First-principles data

## Zn8S5Te3 [Cm], Al substituting for Zn (site 6 of 8), 12.5% Al
r²SCAN results
remark: doubtful
lattice parameter along the a axis: 27.10 angstrom

## MoMg₃N₃ [Cmcm], C(N) defect (site 2 of 2), sublattice concentration 1/12
r²SCAN results
remark: doubtful: the cells may differ in a second way, such as a distortion that only some of them made, so their differences needn't come from the stated change
lattice parameter along the a axis: 7.814 angstrom
unit-cell edge length b: 10.05 angstrom
unit cell dimension c: 4.493 angstrom
average distance from the impurity site to the 6 nearest atoms: 2.238 angstrom
relative change in volume per atom: 9.043 %

## Li₆S₂Se [C2/m], As(S) defect, sublattice concentration 1/8
GGA-PBEsol results
lattice parameter along the a axis: 5.774 angstrom
unit-cell edge length b: 5.777 angstrom
unit cell dimension c: 9.186 angstrom
average distance from the impurity site to the 8 nearest atoms: 2.568 angstrom
relative change in volume per atom: 1.789 %

## MnNi3 [P63/mmc], Fe substituting for Mn, 1 in 6
r²SCAN results
lattice parameter along the a axis: 5.022 angstrom
unit cell dimension c: 4.087 angstrom
average distance from the impurity site to the 12 nearest atoms: 2.502 angstrom
relative change in volume per atom: -0.846 %

## post-titanite CaGe₂O₅, Ag(Ca) defect, sublattice concentration 1/4
r²SCAN results
lattice parameter along the a axis: 7.358 angstrom
unit-cell edge length b: 8.224 angstrom
unit cell dimension c: 5.742 angstrom
average distance from the impurity site to the 8 nearest atoms: 2.463 angstrom
relative change in volume per atom: 0.089 %

## Zn₂HgS₂Te [Imm2]
HSE results
lattice parameter along the a axis: 4.077 angstrom
unit-cell edge length b: 12.46 angstrom
unit cell dimension c: 5.778 angstrom
crystal density: 5.921 g/cm3
average distance from each atom to its closest neighbor: 2.439 angstrom
smallest interatomic separation: 2.351 angstrom

## Ga₃Sr₂ [Fdd2], Al(Ga) defect (10-fold site), sublattice concentration 1/18
r²SCAN results
lattice parameter along the a axis: 10.48 angstrom
unit-cell edge length b: 15.84 angstrom
unit cell dimension c: 6.337 angstrom
average distance from the impurity site to the 10 nearest atoms: 3.142 angstrom
relative change in volume per atom: 0.326 %

## TaMo₂TiS₈ [P6̄m2], Re(Mo) defect, sublattice concentration 1/6
rVV10 results
lattice parameter along the a axis: 3.289 angstrom
unit cell dimension c: 24.43 angstrom
average distance from the impurity site to the 6 nearest atoms: 2.429 angstrom
relative change in volume per atom: -0.564 %

## Ga₂Co₄Mn₂C [I4/mmm]
GGA-PBEsol results
lattice parameter along the a axis: 5.276 angstrom
unit cell dimension c: 6.930 angstrom
crystal density: 8.558 g/cm3
average distance from each atom to its closest neighbor: 2.030 angstrom
smallest interatomic separation: 1.872 angstrom

## Sc₆GeSe₂S₃ [C2/m]
r²SCAN results
lattice parameter along the a axis: 6.547 angstrom
unit-cell edge length b: 11.35 angstrom
unit cell dimension c: 6.552 angstrom

## Bi₂BaF₁₂ [P1̄], Cl(F) defect (site 4 of 6), sublattice concentration 1/24
r²SCAN+D3(BJ) results
lattice parameter along the a axis: 5.067 angstrom
unit-cell edge length b: 5.015 angstrom
unit cell dimension c: 9.466 angstrom
average distance from the impurity site to its closest neighbour: 2.359 angstrom
relative change in volume per atom: 6.898 %

## MnW₄ [I4/m]
r²SCAN results
lattice parameter along the a axis: 6.963 angstrom
unit cell dimension c: 3.150 angstrom
crystal density: 17.18 g/cm3
average distance from each atom to its closest neighbor: 2.699 angstrom
smallest interatomic separation: 2.698 angstrom

## SnPd₂Sc₂ [P4/mbm]
r²SCAN results
lattice parameter along the a axis: 7.554 angstrom
unit cell dimension c: 3.315 angstrom
crystal density: 7.399 g/cm3
average distance from each atom to its closest neighbor: 2.774 angstrom
mean bond length at the Sn site for 14-fold coordination: 3.185 angstrom

## ordered Ta₀.₅Nb₀.₅P [C2], Zr(Ta) defect (site 2 of 2), sublattice concentration 1/9
r²SCAN results
lattice parameter along the a axis: 4.723 angstrom
unit-cell edge length b: 11.48 angstrom
unit cell dimension c: 7.467 angstrom
average distance from the impurity site to the 6 nearest atoms: 2.589 angstrom
relative change in volume per atom: 0.823 %

## Y₄Ba₃O₉ [R3], La(Ba) defect (site 3 of 3), x_La = 16.7%
HSE results
lattice parameter along the a axis: 6.049 angstrom
unit cell dimension c: 25.50 angstrom
average distance from the impurity site to the 3 nearest atoms: 2.377 angstrom
relative change in volume per atom: -0.728 %

## PdN2O6, sheet
HSE results
lattice parameter along the a axis: 5.742 angstrom
unit-cell edge length b: 8.168 angstrom
thickness between the outermost atoms: 4.361 angstrom

## InTi₂ [Cmcm]
r²SCAN results
lattice parameter along the a axis: 3.133 angstrom
unit-cell edge length b: 14.55 angstrom
unit cell dimension c: 4.840 angstrom

## AlHf₃N [Cmcm], Ca(Hf) defect (14-fold site), x_Ca = 8.33%
r²SCAN results
lattice parameter along the a axis: 3.321 angstrom
unit-cell edge length b: 11.37 angstrom
unit cell dimension c: 8.995 angstrom
average distance from the impurity site to the 2 nearest atoms: 2.407 angstrom
relative change in volume per atom: 2.193 %

## ZrVS₂Se₂ [P3̄m1], As(Se) defect, x_As = 25%
r²SCAN+D3(BJ) results
lattice parameter along the a axis: 3.543 angstrom
unit cell dimension c: 11.67 angstrom
average distance from the impurity site to the 3 nearest atoms: 2.500 angstrom
relative change in volume per atom: -2.193 %

## Al₄RuSc₅ [P4/mmm]
r²SCAN results
lattice parameter along the a axis: 3.332 angstrom
unit cell dimension c: 16.78 angstrom
crystal density: 3.866 g/cm3
average distance from each atom to its closest neighbor: 2.880 angstrom
smallest interatomic separation: 2.791 angstrom

## ordered ZnS₀.₆Se₀.₄ [Imm2]
r²SCAN results
lattice parameter along the a axis: 3.889 angstrom
unit-cell edge length b: 19.44 angstrom
unit cell dimension c: 5.492 angstrom
crystal density: 4.647 g/cm3
average distance from each atom to its closest neighbor: 2.356 angstrom
smallest interatomic separation: 2.335 angstrom

## D024 TiPt3 [P63/mmc], Fe substituting for Ti (site 2 of 2), 1 in 8
r²SCAN results
lattice parameter along the a axis: 5.544 angstrom
unit cell dimension c: 9.030 angstrom
average distance from the impurity site to the 12 nearest atoms: 2.776 angstrom
relative change in volume per atom: -0.326 %

## K₂H₂AlOF₅ [Cmcm]
HSE results
lattice parameter along the a axis: 9.664 angstrom
unit-cell edge length b: 8.030 angstrom
unit cell dimension c: 7.503 angstrom
experiment: a = 9.2, b = 8.119, c = 7.486 Å (diffraction, on the paper's own axes)

## CoIr₃ [Pmmm], Ru(Co) defect, x_Ru = 25%
GGA-PBEsol results
lattice parameter along the a axis: 2.675 angstrom
unit-cell edge length b: 3.749 angstrom
unit cell dimension c: 5.327 angstrom
average distance from the impurity site to the 12 nearest atoms: 2.658 angstrom
relative change in volume per atom: 1.145 %